Calculated properties

LAK gives the sodium indium oxide NaInO2 (R-3m, No. 166) ([11-20] axis strained uniaxially by +2%) a calculated band gap of 2.79 eV. In the lab, unstrained NaInO2 (R-3m) shows a band gap of 3.9 eV (powder).
DFT (PBEsol) gives the cesium silver tantalum sulfide Cs2AgTaS4 (Fddd, No. 70) ([001] axis strained uniaxially by +1%) a calculated band gap of 2.50 eV.
HSE06@PBE predicts that Sn3GeSi2N8 (Pm, No. 6) has a calculated band gap of 2.72 eV.
DFT (PBEsol) predicts that TiCu intermetallic (Amm2, No. 38) (-3% strain along [100], no Poisson relaxation) has a calculated band gap of 0.00 eV.
rSCAN gives monoclinic HfO2 (P21/c) (at 7.5 GPa) a calculated band gap of 4.56 eV. As measured, HfO2 (P21/c) at ambient pressure has a band gap of 5.9 eV.
DFT (r2SCAN) gives Ag3Cu3Sn2 intermetallic (P-6m2, No. 187) a calculated band gap of 0.00 eV.
GW (G0W0 from PBE) gives B1 ZnO (sheared by +3% between the [110] and [001] axes) a calculated band gap of 1.82 eV. In experiments on unstrained ZnO (hexagonal), the band gap is 3.3 eV (298 K, direct, approximate).
vdW-DF2 gives the rhodium iridium oxide RhIr3O8 (P2/m, No. 10) a calculated band gap of 0.00 eV.
HSE06@PBE gives the tungsten sulfide WS2 (P63/mmc, No. 194) ((0001) in-plane biaxial strain of +3%) a calculated band gap of 1.18 eV. Experiment gives unstrained WS2 (layer-type, P63/mmc) a band gap of 1.35 eV.
PBE0 predicts that the potassium telluride K2Te3 (Pnma, No. 62) (remark: doubtful: the k-points may have missed a band edge, or a crossing of bands) has a calculated band gap of 2.09 eV.
PBE0@PBE gives Mo2SSe2Te (P3m1, No. 156) ((0001) in-plane biaxial strain of -1.6%) a calculated band gap of 1.61 eV.
DFT (PBEsol) gives the tantalum vanadium nitride TaVN2 (P-6m2, No. 187) (P-6m2 chemical order, 100% hetero-pairs) a calculated band gap of 0.00 eV.